RPBE predicts that HfZr2SiO8 (space group Pmm2) has an electron effective mass of 0.41 m_0.
RPBE predicts that TiN (using the InN cell parameters) has a compression modulus of 42 GPa. In experiments on unstrained TiN (rock salt (B1), Fm-3m), the bulk modulus is 288 GPa.
PBEsol predicts that VCoSi (space group Pnma) has an atomic volume of 11.7 Å^3/atom. In experiments on VCoSi (Pnma), the volume is 12.23 Å³/atom (293 K, diffraction).
PBEsol gives PrAu2Al2 (space group P4/nmm) an atomic volume of 19.8 Å^3/atom.
PBE predicts that GeSi2O6 (space group C2) (+1.2% biaxial strain in the (010) plane) has an a of 8.908 angstrom, a cell length b of 4.981 angstrom, a lattice constant c of 5.653 angstrom, a density of 2.977 g cm⁻³, a mean nearest-neighbour (NN) spacing of 1.657 angstrom and a shortest Si–neighbor distance in the first coordination shell of 1.638 angstrom.
r2SCAN+D3(BJ) gives BiSb3SeTe5 (space group Cm) (-2% biaxial strain in the (001) plane) a calculated minimum direct band gap of 0.405 eV.
r²SCAN predicts that CaCu5-type YCu5 (space group P6/mmm) has an a of 5.009 angstrom, a lattice constant c of 4.029 angstrom, a density of 7.714 g cm⁻³, a mean nearest-neighbour (NN) spacing of 2.548 angstrom, a shortest Y–neighbor distance in the first coordination shell of 2.892 angstrom and a longest Y–neighbour distance in the first coordination sphere of 3.214 angstrom. When it is measured, a = 5.005, c = 4.097 Å (diffraction).
r2SCAN+D3(BJ) gives CsTlBrF2 (space group Imm2) an E_f of -2.11 eV atom⁻¹.
PBE+D2 predicts that CuInF2Cl2 (space group P4mm) has a N(E) within ~0.2 eV of EF of 0.230 states/eV per atom.
SevenNet-0 (machine-learned potential) gives LaYAl2O6 (space group P4/mmm) an atomic volume of 10.7 Å^3/atom.
PBE predicts that Ba2TiSnO6 (space group Pmm2) (-1.2% biaxial strain in the (100) plane) has an atomic volume of 13.9 Å^3/atom.
PBE predicts that WMoS3Se (space group P3m1) ((0001)-plane biaxial strain: -2.25%, cell clamped out of plane) has a calculated bandgap of 0.72 eV.
PBE gives half-Heusler MnPtSn (space group F-43m) (-2% biaxial strain in the (111) plane) a N(E) within ~0.2 eV of EF of 0.589 states/eV per atom, a mean Fermi velocity ⟨vF⟩ of 5.125 10⁵ m/s, a spin polarisation near the Fermi level of -16.70 % and a largest local magnetic moment (spin contribution) of 3.588 μ_B. In experiments on unstrained MnPtSn (cubic half-Heusler, F-43m), the ordered moment is 3.52 μB (for Mn, 2 K, powder neutron diffraction).
PBEsol gives Ti4CN3 (space group Pm-3m) an E_f of -1.73 eV atom⁻¹.
PET-OMAD-S (machine-learned potential) gives Tl3Mg (space group P63/mmc) (+3% uniaxial strain along [11-20]) an atomic volume of 26.6 Å^3/atom.
PBE predicts that CsCl-type LiHg (space group Pm-3m) has a N(E) within ~0.2 eV of EF of 0.313 states/eV per atom, a mean Fermi velocity ⟨vF⟩ of 11.61 10⁵ m/s, a Hill shear modulus of 17.59 GPa, a modulus of elasticity (Hill average) of 44.76 GPa, an elastic modulus C11 of 46.91 GPa and an elastic modulus C12 of 25.76 GPa.
PBEsol gives Sn3Se2Te (space group I4/mmm) (using the Pb3Se2Te cell parameters) a lowest q = 0 optical phonon frequency ν_opt (minus sign if imaginary) of -63.63 1/cm.
PBE predicts that TaNbO5 (space group I4mm) has an E_f of -2.65 eV atom⁻¹.
SevenNet-0 (machine-learned potential) predicts that RuCoGeSi (space group Pmn21) (remark: without LO-TO splitting) has a highest optical phonon frequency at Γ of 340 1/cm.
PBEsol predicts that Ru has an elastic modulus C13 of 194.9 GPa, an elastic modulus C33 of 704.6 GPa and an elastic modulus C44 of 206.0 GPa. Experimentally, it has a C13 of 167.3 GPa, a C33 of 640.5 GPa (hexagonal, single crystal, 293 K, ultrasonic) and a C44 of 182.2 GPa (single crystal, 295 K, picosecond acoustics).
SevenNet-l3i5+D3(BJ) (machine-learned potential) gives SrCaTi2O6 (space group P4/mmm) an atomic volume of 11.8 Å^3/atom.
PBEsol predicts that cubic GaN (biaxial ε∥ = +1.2%, (110) plane) has a lowest q = 0 optical phonon frequency ν_opt (minus sign if imaginary) of 512.9 1/cm.
PBEsol gives Al3P2As (space group Imm2) (on the lattice of Ga3P2As) a lowest q = 0 optical phonon frequency ν_opt (minus sign if imaginary) of 103.3 1/cm, a ⟨ε∞⟩ of 8.681 and an orientationally averaged refractive index in the long-wavelength limit of 2.946.
r²SCAN gives Ta2Ge (space group P-3m1) a N(E) within ~0.2 eV of EF of 0.388 states/eV per atom and a mean Fermi velocity ⟨vF⟩ of 3.895 10⁵ m/s.